We ran HSE06 hybrid DFT on Ag2ZnSiSSe3 (Cm) (-2.4% (100) biaxial strain, out-of-plane dimension fixed) and found that its mean distance to the nearest neighbour is 2.303 Å, its shortest distance from Se to its first shell of neighbours is 2.264 Å and its longest distance from Se to its first shell of neighbours is 2.631 Å.
When KTaO3 (Pm-3m) (+0.5% uniaxial strain along [110]) is calculated with PET-OMat-S (machine-learned potential), the mean lattice thermal conductivity at 300 K is 9.198 W/(m K) and the mean lattice thermal conductivity at 300 K with a single isotope of each element is 9.243 W/(m K). Experimentally, unstrained KTaO3 (Pm-3m) has a thermal conductivity of 13.1 W/(m K) (300 K).
When CoAuCu (P3m1) (biaxially strained by +3% in the (11-20) plane) is calculated with r2SCAN meta-GGA, the lowest optical phonon at the zone centre (negative if imaginary) is 46.96 cm⁻¹.
When In2S2BrI (Pmm2) is calculated with HSE06+D3(BJ), the calculated band gap is 2.32 eV.